Calculated properties

* YPd2Ga (P6_3/mmc), (11-20) facet: DFT (PBEsol) surface energy γ 1.42 J m-2
* B20 MnSi (P213), (100) surface: r2SCAN meta-GGA r2SCAN molecular adsorption energy of H2O -0.69 eV
* TiTaB2 (Cmcm): r2SCAN meta-GGA E_form -0.89 eV per atom
* lead titanium oxide (R-3): an optimally tuned hybrid (PBE-based, with a spin-orbit correction) calculated difference between the minimum direct gap and the fundamental gap with the optimally tuned hybrid functional 0.39 eV
* B3AsO6 (P2_12_12_1): HSE06 hybrid DFT calculated smallest direct gap 6.86 eV
* AgIn3Sb2Te2 (P-4m2): HSE06+D3 net magnetization 0.00 Bohr magnetons per atom
* Zr5Ge4 (Pnma): r2SCAN meta-GGA net magnetization 0.00 Bohr magnetons per atom
* NiBi2 (P6_3/mmc): r2SCAN meta-GGA E_form 0.10 eV per atom
* HfNbC2 (P4/nmm): r2SCAN meta-GGA mean atomic volume 11.8 Å3/atom
* Be8BCl3F16 (Pmm2), (201) facet: r2SCAN meta-GGA surface energy γ 0.21 J m-2
* Bi6Sc5IrTe6O36 (P321), (01-11) facet: r2SCAN meta-GGA (remark: may be polar) surface energy γ 1.02 J m-2
* europium(II) metaborate (C2/c), (110) facet: r2SCAN meta-GGA surface energy γ 0.55 J m-2
* KGaSb2 (P42/mnm): r2SCAN+rVV10 mean atomic volume 32.8 Å3/atom [expt.: KGaSb2 (Cmce): volume 31.97 Å³/atom (diffraction)]
* Mg4MnTaN6 (C2): r2SCAN meta-GGA bulk modulus B 188 GPa
* NbV2O6 (Pc): r2SCAN+U energetic preference for ferromagnetism over the lowest-lying alternative ordering 5 meV per magnetic atom
* NaLaGd6Zr2N10 (P-6m2), He in an interstitial position (He_i): r2SCAN meta-GGA Eb of one added He atom -0.69 eV, lattice volume expansion due to a single helium interstitial 3.3 Å3, He-induced change in net cell magnetic moment (one atom added) 0.00 Bohr magnetons
* Hf3InGaB3 (P321): r2SCAN meta-GGA mean atomic volume 14.8 Å3/atom
* Fe4BSb2 (I4/mcm): r2SCAN meta-GGA calculated electronic band gap 0.00 eV
* Rb3SrIO6 (R-3c): r2SCAN meta-GGA bulk modulus B 40 GPa
* Zr2OsAl3 (P6_3/mmc): r2SCAN meta-GGA density 7.35 g/cm³, decomposition energy ΔEd (compound minus competing phases) -57 meV per atom, cohesive energy 5.72 eV per atom, DOS at EF 0.55 per eV per atom
* Zr12Sn2WTcO32 (Fmm2): r2SCAN meta-GGA net magnetization 0.00 Bohr magnetons per atom
* RuPd (P4/nmm), (001) facet: RPA, on RPBE's structures adsorption energy ΔE_ads of H at the random-phase approximation (RPA) level -0.32 eV, CO adsorption energy E_ads calculated within the random-phase approximation (RPA) -0.89 eV, RPA relative adsorption energy Ead(H) − Ead(CO) 0.56 eV
* K3Gd(BO3)2 (Pnma): an estimate of Ce³⁺'s light (r2SCAN+U ΔSCF and a learned potential's force constants, scaled to measurement) est. Ce(III) 5d-to-4f transition energy in emission 3.49 eV
* LaBr2Cl (P2_1/m): r2SCAN+rVV10 density 4.75 g/cm³, decomposition energy ΔEd (compound minus competing phases) -1 meV per atom, cohesive energy 4.62 eV per atom
* Cs2PbC14Bi6 (P-6): r2SCAN+rVV10 mean atomic volume 22.9 Å3/atom
* Sc2BiO (P4/nmm): r2SCAN+rVV10 Wulff shape elongation 1, flatness of the Wulff construction 1.34, area fraction of the dominant facet family in the Wulff shape 32 %, area-weighted mean surface energy from the Wulff construction 0.95 J m-2, E_form (5 nm NP) -1.906 eV per atom, Wulff crystal sphericity 0.91
* Ta5Os8Ir27 (P-6m2): r2SCAN meta-GGA mean atomic volume 14.5 Å3/atom
* Na2PbS2 (C2/c): r2SCAN meta-GGA decomposition energy ΔEd (compound minus competing phases) 17 meV per atom
* Mo4ZnSnB4 (I-42m): r2SCAN meta-GGA mean atomic volume 12.5 Å3/atom
* Cu2IrO5 (C2/c): r2SCAN meta-GGA E_form -0.69 eV per atom
* Pr2ScGaO6 (P21/c): r2SCAN meta-GGA (remark: 4f moments left out) net magnetization 0.00 Bohr magnetons per atom
* manganese(II) tungstate (Cmcm): r2SCAN+U E_form -2.18 eV per atom [expt.: MnWO4 (monoclinic, P2/c): formation enthalpy -1305 kJ/mol (298 K)]